DFT results

| compound | space group | system | observed | theory | remark | result |
|---|---|---|---|---|---|---|
| TiSi3C4 | R3m | - | - | GFN1-xTB (tight binding) | - | mean atomic volume 11.3 A^3/atom |
| LaScTe | P4/nmm | - | - | SOGGA | - | calculated E_g 0.00 eV |
| Ta2O5 | Pmmn | (001)-plane biaxial strain: +1.5% | unstrained Ta2O5 (Pmmm): volume 12.73 Å³/atom (diffraction) | SevenNet-l3i5+D3(BJ) (machine-learned potential) | - | mean atomic volume 14.4 A^3/atom |
| CaLa2Se4 | Fd-3m | - | - | MN15 | - | calculated E_g 4.26 eV |
| Sn5ZnS3Se3 | R3 | - | - | LDA | doubtful: it includes the strain energy of another functional's geometry | formation energy -0.27 eV per atom |
| BaSn2I6 | R-3m | - | - | HISS | - | calculated minimum direct band gap 2.759 eV |
| BeCu2 | I4/mmm | on the lattice of BeAu2 | - | PBEsol | - | density of states within about 0.2 eV of the Fermi energy 0.324 states/eV per atom; mean Fermi velocity ⟨v_F⟩ 8.871 10⁵ m/s; free-carrier plasma energy averaged over all directions 7.517 eV; bare in-plane plasma frequency ω_p,ab 7.489 eV; c-axis Drude plasma frequency 7.572 eV; ρ_0λ averaged over transport directions 8.448 10⁻¹⁶ Ω m² |
| Cu2MgSiSeTe3 | Cm | - | - | PBEsol | - | speed of sound (shear waves, polycrystal) 2.038 km/s; Debye temperature Θ_D from the average sound velocity 230.7 K |
| ReAg8 | I4/mmm | fixed RePt8 cell | - | r2SCAN | - | magnetic moment per atom 0.28 Bohr magnetons per atom |
| Ag2TeO4 | Fddd | - | - | r2SCAN | doubtful: it relaxed to a cell whose proportions differ from the given one's by over 8% | mean atomic volume 15.4 A^3/atom |
| TiRu2RhAl2 | P4mm | - | - | PET-OMat-S (machine-learned potential) | - | C44 89.47 GPa; polycrystalline Poisson's ratio ν (Hill average) 0.280; aggregate compressional wave velocity V_P 6.371 km/s; speed of sound (shear waves, polycrystal) 3.520 km/s; Debye temperature Θ_D from the average sound velocity 484.9 K |
| Ag2ScGaSSe3 | P1 | - | - | MS2 | doubtful: it includes the strain energy of another functional's geometry | alloy formation enthalpy from the C2 parent compounds Ag2Ga2SSe3 and Ag2Sc2SSe3 6.702 meV atom⁻¹ |
| Ta2CrCo | Fm-3m | on the lattice of Ta2CrRu | - | r2SCAN+SOC | - | magnetic moment per atom 0.28 Bohr magnetons per atom |
| Cd3S2Se | Cmc21 | - | - | r2SCAN-L | - | calculated E_g 1.23 eV |
| FeSi2 | Fmmm | - | FeSi2 (Cmce): band gap 0.87 eV (direct, optical absorption) | PBEsol+DMFT | - | calculated E_g 0.00 eV |
| ordered Mg0.2Cd0.8O | I4/m | - | - | SevenNet-0 (machine-learned potential) | - | C44 55.23 GPa; polycrystalline Poisson's ratio ν (Hill average) 0.346; aggregate compressional wave velocity V_P 5.285 km/s; speed of sound (shear waves, polycrystal) 2.567 km/s; Debye temperature Θ_D from the average sound velocity 365.7 K |
| K2InH5 | P4/mmm | - | - | N12 | - | calculated minimum direct band gap 1.730 eV |
| Ag2Cu3 | R-3m | - | - | r2SCAN | - | mean atomic volume 14.9 A^3/atom |
| Sc4Au3Tl | R-3m | at a pressure of 3 GPa | - | HISS | - | density of states within about 0.2 eV of the Fermi energy 0.450 states/eV per atom |
| Ga2S2Te | Cc | -3% axial strain in the [100] direction | - | r2SCAN | without LO-TO splitting | highest-frequency Γ mode without LO–TO splitting 390 cm⁻¹ |
| ordered Ge0.125Si0.875 | Pmm2 | +2% axial strain in the [001] direction | - | M06-2X | - | calculated E_g 2.95 eV |
| WCu2 | P6/mmm | - | - | EAM (force field) | without LO-TO splitting | highest-frequency Γ mode without LO–TO splitting 247 cm⁻¹ |
| NbPt2Al | P4/mmm | - | - | AM05 | - | lowest zone-centre optic mode frequency (negative when imaginary) 88.38 cm⁻¹ |
| B19 MoIr | Pmma | (001)-plane biaxial strain: +2% | unstrained MoIr (Pmma): band gap 0 eV (a metal, no gap) | HSEsol+SOC | - | calculated E_g 0.00 eV |
| BiSbSTe2 | Cm | +1% axial strain in the [010] direction | - | HSE06+D3(BJ) | - | calculated minimum direct band gap 0.746 eV |
| Ti3Mg2 | R-3m | -2.4% equibiaxial strain in (0001), other strain components zero | - | EAM (force field) | without LO-TO splitting | highest-frequency Γ mode without LO–TO splitting 358 cm⁻¹ |
| solid hydrogen peroxide (HO) | - | at a pressure of 2 GPa | - | HSE06+D3 | - | lowest zone-centre optic mode frequency (negative when imaginary) 104.5 cm⁻¹ |
| BaSr2CaTe4 | Cmmm | - | - | r2SCAN | without LO-TO splitting | highest-frequency Γ mode without LO–TO splitting 175 cm⁻¹ |
| wurtz-kesterite Cu2ZnSiS4 | - | (100)-plane biaxial strain: +2.4% | - | r2SCAN | - | lowest zone-centre optic mode frequency (negative when imaginary) 69.83 cm⁻¹; direction-averaged optical dielectric constant 6.734; directionally averaged long-wavelength refractive index 2.595 |
| MgPdTe | F-43m | - | - | v2-sregTM | - | density of states within about 0.2 eV of the Fermi energy 0.062 states/eV per atom |
| Zr2N2O | I4/mmm | - | - | MS1 | - | mean atomic volume 17.8 A^3/atom |
| CdGaAsS | R3m | - | - | HSE06 | - | calculated minimum direct band gap 1.343 eV; hole eff. mass (directional harmonic avg.) 0.165 m₀ |